We ran PBEsol on tetragonal Y8Si5C [I-4] ((001) biaxial strain, ε = -1.2%) (remark: without LO-TO splitting) and found that its highest zone-center phonon frequency is 371 cm-1.
When L12 MnPt3 [Pm-3m] is calculated with MACE-MPA-0 (machine-learned potential) (remark: without LO-TO splitting), the highest zone-center phonon frequency is 188 cm-1.
As measured, AlN (P63mc) has a volume of 10.43 Å³/atom (diffraction). We ran LDA on AlN [R3m] and found that its volume is 10.2 Å³/atom.
We ran optB88-vdW on tetragonal Cs2GeCl5I [I4mm] and found that its calculated band gap is 1.07 eV.